Sr₂H₂BrI (space group #99), substitutional Se impurity at the I site (Se_{I}), 1-in-8 replacement by MGGAC → net spin moment of the cell 1 μB
TaNb2Ru5 (space group Pbam) by GGA-PBEsol → density of states within about 0.4 eV of the Fermi level 0.592 states/eV per atom
TeS (space group #19) by rVV10 → calculated widest gap near the Fermi level 0.629 eV, calculated gap between filled and empty levels 0.629 eV
TcCl₃ (space group #12), 2D form, 2 monolayers by rVV10 → density of states within about 0.2 eV of the Fermi level 1.166 states/eV per atom
Y₅Ge₃ (space group #193), substitutional K impurity at the Y site (K_{Y}) (8-fold site), 1-in-20 replacement by r²SCAN → substitution energy 2.1 eV
AlB2-type ScB₂, substitutional Pb impurity at the Sc site (Pb_{Sc}), 1-in-8 replacement by optB88-vdW (remark: doubtful: it includes the strain energy of another functional's geometry) → substitution energy 6.4 eV
ilmenite ZnSnO₃, substitutional Cd impurity at the Sn site (Cd_{Sn}), x_Cd = 12.5% by GW (G₀W₀@r2SCAN) → calculated widest gap near the Fermi level 1.589 eV, calculated gap between filled and empty levels 1.356 eV [measured: undoped ZnSnO3 (R-3): band gap 3.7 eV (powder, optical absorption)]
Zr₂TiN (space group #71) by r²SCAN → lattice constant a 3.326 Å, lattice constant b 4.083 Å, lattice constant c 9.967 Å, density 5.994 g/cm³, mean distance to the nearest neighbour 2.148 Å, shortest distance between two atoms 2.042 Å
Al₆BP₇ (space group #160), neutral vacancy on the Al sublattice (V_{Al}) (site 5 of 6), 56-atom supercell by r²SCAN (remark: doubtful: the moment doesn't fit the electron count, so bands are partly filled on this k-mesh) → net spin moment of the cell 1.222 μB, largest spin moment on one atom 0.389 μB
LaCu₂Sb₂S₂O₄ (space group #69), substitutional Zn impurity at the Cu site (Zn_{Cu}), 1-in-6 replacement by r2SCAN+rVV10 → substitution energy -1.0 eV
Ti₄Zn (space group #139), substitutional Nb impurity at the Ti site (Nb_{Ti}) (next to 12 Ti), 1-in-20 replacement by r2SCAN+rVV10+SOC (remark: doubtful: it includes the strain energy of another functional's geometry) → substitution energy 0.1 eV
Ba₅SnS₆ (space group #12), neutral interstitial Ba (Baᵢ), 36-atom supercell, referenced to the pure elements by GGA-PBEsol → formation energy -0.2 eV
LiLa2FeO6 (space group R-3), Se substituting for Fe, 1 in 4 by GGA-PBEsol (remark: not the ground state) → net spin moment of the cell 8 μB, largest spin moment on one atom 2.040 μB
Pb₃O₄ (space group #55), substitutional Te impurity at the Pb site (Te_{Pb}) (site 1 of 2), x_Te = 8.33% by r²SCAN → calculated widest gap near the Fermi level 1.136 eV, calculated gap between filled and empty levels 1.136 eV [measured: undoped Pb3O4 (red lead, P42/mbc): band gap 2.14 eV]
MgLaCuP₂(112̄0) (space group #156), 4.1 Å thick film by HSE → electron affinity 2.3 eV
Hf₃Si (space group #221) by GAM → density of states within about 0.2 eV of the Fermi level 0.909 states/eV per atom, mean Fermi velocity 3.455 10⁵ m/s
Ru2Rh3Pt4 (space group C2/m), (001) surface, 11.6 Å film by mBEEF → work function 5.5 eV
A15 Cr₃Si, substitutional Y impurity at the Cr site (Y_{Cr}), 1-in-24 replacement by GGA-PBEsol → substitution energy 3.6 eV
Y₂NCl₃ (space group #60), neutral vacancy on the Cl sublattice (V_{Cl}) (3-fold site), 24-atom supercell by DFT-LDA → net spin moment of the cell 1.003 μB, largest spin moment on one atom 0.173 μB
Ti₄Co₇Ge₆ (space group #229), neutral O interstitial (Oᵢ), 34-atom supercell by r²SCAN → largest shift of a host atom 0.198 Å
La₂Rh₄AuAs₃ (space group #115), neutral antisite La on the Rh sublattice (La_{Rh}) (site 2 of 3), 30-atom supercell, referenced to the pure elements by HSE (remark: doubtful: it includes the strain energy of another functional's geometry) → formation energy 1.0 eV
V₄CrMn(110) (space group #123), 4.1 Å thick film by HSE → work function 4.6 eV
IrCo₇Ni₂(100) (space group #12), 18.7 Å thick film by GGA-PBEsol → magnetic moment 1.3 μB/atom
CsCl-type LuCd (space group Pm-3m) by PET-MAD-S 1.6 (machine-learned potential) → formation energy -0.3 eV/atom